Formula, Symmetry, Case, measured, Method, Theoretical lowest direct bandgap [eV]
tausonite (SrTiO3), -, under 2 GPa, "SrTiO3 (perovskite, Pm-3m) at ambient pressure: smallest direct gap = 3.75 eV (ellipsometry)", GW (G0W0@PBE), 3.702
PbBeS2, P3m1, -, -, HSE06@PBE, 1.599
GeSiO4, "P-42_1m, #113", "+2% biaxial strain parallel to (001), zero out-of-plane strain", -, HSE06@PBE, 4.514
CdZnS2, "P-4m2, #115", "uniaxial ε_[110] = +2%, ε⊥ = 0", -, DFT (LDA), 1.278
Rb3Na2Br5, I4/mmm, -, -, r2SCAN0, 6.048
CsLuS2O8, "C2/m, #12", -, -, DFT-HSE06, 7.351
zinc-blende InP, F-43m, -, band gap = 1.42 eV (zincblende), GW (G0W0@PBE), 1.024
Sr2Pb2O3S, "Fmm2, #42", biaxially strained by +0.8% in the (001) plane, -, DFT (LDA), 0.532
InNbC2, "P6_3mc, #186", -, -, DFT-PBE, 0.999
Sc3AlN4, "I4/mmm, #139", -, -, DFT-r2SCAN, 0.773
Sr2ZrTiO6, "P4/mmm, #123", -, -, DFT-PBE, 2.530
2H-CuGaO2, -, -, "CuGaO2 (Pna21): band gap = 1.47 eV (powder, diffuse reflectance absorption edge)", optB86b-vdW+U, 2.162
GaAl3N4, "P3m1, #156", -, "GaAl3N4 (alloy, P63mc): band gap = 5.2 eV (film, doped, 295 K, photoluminescence)", GW (G0W0@PBE), 4.627
SnPt2S6, "P-31m, #162", biaxially strained by +2% in the (0001) plane, -, GW (G0W0@PBE), 1.385
Ag3PS4, "Pmn2_1, #31", -, "band gap = 2.43 eV (powder, diffuse reflectance)", DFT-HSE06, 2.273
SnSiO4, "Cmmm, #65", biaxially strained by -1% in the (010) plane, -, GW (G0W0@LDA), 4.603